Simulation summary

r²SCAN+SOC gives CuTi2ZrN (space group P4/mmm) a theoretical bandgap of 0.00 eV.

DFT-r2SCAN predicts that paramontroseite VO2 (space group Pnma) (-1% biaxial strain in the (001) plane) has a theoretical bandgap of 0.00 eV. In the lab, unstrained VO2 (monoclinic) shows a band gap of 0.6 eV (semiconducting phase, approximate value).

HSE12 gives Sn2Au (space group I4/mcm) a theoretical bandgap of 0.00 eV. In experiments on Sn2Au (Pbca), the band gap is 0 eV (a metal, no gap).

DFT-HSE06 predicts that aluminium arsenate (AlAsO4) (space group I-4) (+2% biaxial strain in the (001) plane) has a theoretical bandgap of 6.45 eV.

HISS predicts that Cd2HgSeTe2 (space group Imm2) has a theoretical bandgap of 1.18 eV.

DFT-PBEsol predicts that In2YLa3Se3S3 (space group Cm) has a theoretical bandgap of 0.00 eV.

DFT-HSE06 predicts that SnClI (space group C2/m) has a theoretical bandgap of 2.89 eV.

DFT (LDA) gives Ni4AlCa (space group F-43m) a theoretical bandgap of 0.00 eV.

DFT-HSE06 predicts that Ca3PI3 (space group Pm) (on the lattice of Cd3PI3) has a theoretical bandgap of 1.84 eV.

DFT-PBEsol gives cubic boron arsenide (space group F-43m) (+2.25% shear strain between [110] and [001]) a theoretical bandgap of 0.97 eV. As measured, unstrained BAs (zincblende, F-43m) has a band gap of 1.82 eV.

DFT (LDA) predicts that lithium peroxide (LiO) (space group P42/mnm) (at 5 GPa) has a theoretical bandgap of 3.24 eV. In the lab, LiO (P63/mmc) at ambient pressure shows an optical gap of 3.0 eV (powder, 295 K, UV/Vis diffuse reflectance).

DFT-HSE06 predicts that TiNb2Sn (space group Ama2) has a theoretical bandgap of 0.00 eV.

DFT-PBEsol predicts that TiVWC3 (space group P-6) has a theoretical bandgap of 0.00 eV.

SCAN predicts that PbHgTe2 (space group P-4m2) has a theoretical bandgap of 0.00 eV.

LAK predicts that HgPbNa2Cl6 (space group R3) has a theoretical bandgap of 2.92 eV.

DFT-PBEsol predicts that orthorhombic tin(II) sulfide (space group Pnma) (-2% biaxial strain in the (100) plane) (remark: doubtful: it relaxed to a cell whose proportions differ from the given one's by over 8%) has a theoretical bandgap of 0.00 eV. Measurements on unstrained SnS (Pnma) find a band gap of 1.01 eV (powder, diffuse reflectance spectroscopy).

DSH predicts that Zn2BeSeS2 (space group P3m1) has a theoretical bandgap of 3.66 eV.

DFT-HSE06 predicts that WO3 (space group P-421m) (-0.75% biaxial strain in the (001) plane) has a theoretical bandgap of 2.33 eV. Experiment gives unstrained WO3 (P21/c) a band gap of 2.7 eV.

DFT (LDA) predicts that Zn2HgCdTe4 (space group P3m1) (remark: doubtful: the gap is so narrow that the bands may be crossed or inverted) has a theoretical bandgap of 0.04 eV.

DFT-r2SCAN gives beta-molybdenum monoboride (+2.4% biaxial strain in the (100) plane) a theoretical bandgap of 0.00 eV. Experimentally, unstrained MoB (β, Cmcm) has a band gap of 0 eV (metallic, no gap).

DFT-r2SCAN gives Al5InN4As2 (space group R3) a theoretical bandgap of 1.02 eV.

SOGGA11 predicts that Fr2ScInI6 (space group Fm-3m) has a theoretical bandgap of 2.67 eV.

DFT-HSE06 predicts that Zr2Cd3Cs2S8 (space group P-1) has a theoretical bandgap of 3.41 eV.

DFT (LDA) gives ZnMgO2 (space group R3m) (at 2 GPa) a theoretical bandgap of 1.70 eV. Experimentally, Mg0.5Zn0.5O (alloy) has a band gap of 4.5 eV (film, metastable solid solution).